Cu3AsS4 (P-43m, #215)
functional: r²SCAN
unit cell dimension a: 5.258 Å
crystal density: 4.499 g/cm^3
average nearest-neighbor distance: 2.274 Å
As–neighbour distance averaged over the 4 closest atoms: 2.295 Å
experiment: Cu3AsS4 (enargite, Pmn21): density = 4.4 g/cm³ (specific gravity)

In2GaP3 (Pmm2, #25)
functional: GGA-PBEsol
unit cell dimension a: 4.046 Å
cell parameter along the b axis: 12.16 Å
lattice constant c: 5.737 Å

Ti2Rh (I4/mmm, #139), In-for-Rh substitution (In_Rh), doped with 11.1% indium
functional: r²SCAN
unit cell dimension a: 3.072 Å
lattice constant c: 9.887 Å
⟨d⟩ from the doped site to its 8 NNs: 2.759 Å
lattice volume change on a per-atom basis: 2.275 %

hexagonal YGaO3 (P63cm, #185), Al-for-Ga substitution (Al_Ga), sublattice concentration 1/6
functional: r²SCAN
unit cell dimension a: 6.035 Å
lattice constant c: 11.59 Å
⟨d⟩ from the doped site to its 5 NNs: 1.902 Å
lattice volume change on a per-atom basis: -0.840 %

Hf2ZrNbN4 (Pmm2, #25), Ta-for-Nb substitution (Ta_Nb), sublattice concentration 1/4
functional: r²SCAN
unit cell dimension a: 3.191 Å
cell parameter along the b axis: 4.511 Å
lattice constant c: 6.398 Å
⟨d⟩ from the doped site to its 6 NNs: 2.252 Å
lattice volume change on a per-atom basis: -0.190 %

Pd3Cu, (0001) film, about 9 Å thick
functional: GGA-PBEsol
unit cell dimension a: 5.364 Å
average nearest-neighbor distance: 2.662 Å
height difference Δz between the highest and lowest atoms: 6.641 Å

α-tungstic oxide (P4/ncc, #130)
functional: r²SCAN
unit cell dimension a: 5.221 Å
lattice constant c: 7.947 Å
experiment: a = 5.288, c = 7.863 Å (diffraction)

stannite Cu2HgSnSe4, Ga-for-Sn substitution (Ga_Sn), sublattice concentration 1/4
functional: r²SCAN
unit cell dimension a: 5.814 Å
lattice constant c: 11.48 Å
⟨d⟩ from the doped site to its 4 NNs: 2.435 Å
lattice volume change on a per-atom basis: -1.755 %